DFT results

- ordered In<sub>0.75</sub>Al<sub>0.25</sub>Sb [Cm], (010)-plane biaxial strain: +3%: DFT-r2SCAN average in-plane normal stress (+ tensile, − compressive) 2.562 GPa
- ordered Hf<sub>0.75</sub>Zr<sub>0.25</sub>Se<sub>2</sub> [C2/m]: PET-OMat-S+D3(BJ) (machine-learned potential) mean atomic volume 24 Å^3/atom
- B<sub>6</sub>N<sub>5</sub>As [Cm]: GFN1-xTB (tight binding) mean atomic volume 7 Å^3/atom
- NaLaHf<sub>2</sub>O<sub>6</sub> [Amm2]: DFT-PBEsol (remark: doubtful) m<sub>e</sub>* 0.74 mₑ
- ordered In<sub>0.5</sub>Ga<sub>0.5</sub>Se<sub>0.5</sub>Te<sub>0.5</sub> [P-6m2], at 2 GPa: PBE+D3(BJ) lattice constant a 3.994 Å, unit-cell edge length c 16.12 Å, crystal density 5.832 g/cm³, mean distance to the closest neighbouring atom 2.619 Å, min. Te–1NN distance 2.774 Å, longest Te–X distance (X = first-shell neighbor) 2.774 Å
- ordered Hf<sub>0.5</sub>Zr<sub>0.5</sub>Si<sub>1.5</sub>Ge<sub>0.5</sub> [Cm]: PET-OMat-S (machine-learned potential) arithmetic mean of the Voigt and Reuss shear moduli 74.15 GPa, modulus of elasticity (Hill average) 183.6 GPa, ν<sub>H</sub> 0.238, v<sub>L</sub> (polycrystal) 5.579 km/s, shear sound speed (polycrystalline) 3.271 km/s, Debye temperature derived from elastic moduli 419.6 K
- KLiNb2O6 [R3], -1% biaxial strain in the (0001) plane: DFT-PBE (remark: doubtful) m<sub>e</sub>* 2.25 mₑ
- HfC [P6<sub>3</sub>mc]: DFT (LDA) calculated band gap 0.7 eV
- CoNi<sub>2</sub>Cu<sub>2</sub> [R3m]: vdW-DF net magnetic moment μ 0.4 μ_B/atom
- WTiS<sub>2</sub>Se<sub>2</sub> [P-6m2]: PBE+D3(BJ) E<sub>form</sub> -0.9 eV per atom
- zinc-blende SiGe [F-43m]: GFN1-xTB (tight binding) arithmetic mean of the Voigt and Reuss shear moduli 39.30 GPa, modulus of elasticity (Hill average) 100.6 GPa, E − E(P3m1) -6.10 meV per atom, ν<sub>H</sub> 0.281, empirical-model Hv 5.934 GPa
- ordered YIn<sub>0.5</sub>Ga<sub>0.5</sub>O<sub>3</sub> [P-3m1]: GW (G0W0 from PBE) calculated direct gap E<sub>g</sub>,dir 2.316 eV
- SrHfMo<sub>2</sub>P<sub>6</sub> [Pma2], (001)-plane biaxial strain: +1%: DFT-PBE electronic DOS in a window of about ±0.4 eV centered on the Fermi energy 0.412 states/eV per atom
- C, 2D form, in-plane strain: +1.2%, biaxial: SevenNet-0 (machine-learned potential) (remark: without LO-TO splitting) maximum zone-center phonon frequency (no LO-TO splitting) 1330 cm-1
- ordered MnSe<sub>0.5</sub>Te<sub>0.5</sub> [P-4m2], using the Zn<sub>2</sub>SeTe cell parameters: LAK calculated band gap 0.2 eV; vs measured: MnSe0.5Te0.5 (alloy, P63mc): band gap 2.7 eV (film, UV-visible optical transmission)
- SnSi<sub>11</sub> [Cm], +3% equibiaxial strain in (001), other strain components zero: SevenNet-l3i5 (machine-learned potential) strain energy 20.67 meV per atom, average in-plane normal stress (+ tensile, − compressive) 4.783 GPa
- MoReSe<sub>4</sub>, 2D form: rev-vdW-DF2 electronic DOS in a window of about ±0.2 eV centered on the Fermi energy 0.448 states/eV per atom
- NaCuSc2Te4 [P4/mmm]: DFT-PBEsol mean atomic volume 25 Å^3/atom
- WSSe, 2D form, in-plane strain: -1%, biaxial: DFT-PBEsol (remark: without LO-TO splitting) maximum zone-center phonon frequency (no LO-TO splitting) 424 cm-1
- YScIn<sub>2</sub>N<sub>4</sub> [I4/mmm], shear strain of +4.5% between the [001] and [100] directions: SevenNet-l3i5 (machine-learned potential) strain energy 7.252 meV per atom, σ<sub>shear</sub> 3.936 GPa
- BiIn<sub>3</sub>O<sub>6</sub> [R3], +2% equibiaxial strain in (11-20), other strain components zero: DFT-PBEsol strain energy 9.334 meV per atom, average in-plane normal stress (+ tensile, − compressive) 5.704 GPa
- Mn<sub>2</sub>MgF<sub>6</sub> [P-3m1]: DFT-PBE (remark: not the ground state) m<sub>e</sub>* 0.48 mₑ
- L11 PtPd, (0001)-plane biaxial strain: -3%: MS2 electronic DOS in a window of about ±0.2 eV centered on the Fermi energy 1.540 states/eV per atom, ⟨v<sub>F</sub>⟩ 3.907 10⁵ m/s, strain energy 33.27 meV per atom, average in-plane normal stress (+ tensile, − compressive) -13.34 GPa
- Sc<sub>3</sub>InAl<sub>2</sub>N<sub>6</sub> [P4mm]: DFT-PBE E<sub>form</sub> -1.2 eV per atom
- NaRhGe<sub>3</sub> [I4mm]: PET-OMat-S (machine-learned potential) (remark: without LO-TO splitting) maximum zone-center phonon frequency (no LO-TO splitting) 227 cm-1
- ZrNb<sub>3</sub>Mo<sub>2</sub>N<sub>6</sub> [P3m1], (0001)-plane biaxial strain: -1.2%: PET-OMAD-S (machine-learned potential) strain energy 5.501 meV per atom, average in-plane normal stress (+ tensile, − compressive) -7.121 GPa
- ZrGeSiO<sub>6</sub> [P2]: CHGNet 0.3.0 (machine-learned potential) (remark: without LO-TO splitting) maximum zone-center phonon frequency (no LO-TO splitting) 1027 cm-1
- Eu<sub>2</sub>Ir<sub>6</sub>Rh<sub>6</sub>P<sub>7</sub> [P-3]: PBE+U lattice constant a 9.664 Å, unit-cell edge length c 3.897 Å
- ordered AuGaSe<sub>0.5</sub>Te<sub>1.5</sub> [Fmm2]: PET-OMat-S (machine-learned potential) minimum optical phonon frequency ω<sub>min</sub> at the Γ point (imaginary modes negative) -42.28 cm-1
- V<sub>2</sub>MoCo<sub>9</sub> [R3m]: DFT-PBE lattice constant a 5.017 Å, unit-cell edge length c 18.23 Å
- Ni<sub>3</sub>Ag<sub>4</sub> [I4/mmm], using the Ni<sub>3</sub>Cu<sub>4</sub> cell parameters: vdW-DF-C09 net magnetic moment μ 0.1 μ_B/atom
- NbMoS2Se2 [P3m1]: r2SCAN+rVV10 (remark: doubtful: it includes the strain energy of another functional's geometry) E<sub>form</sub> -1.0 eV per atom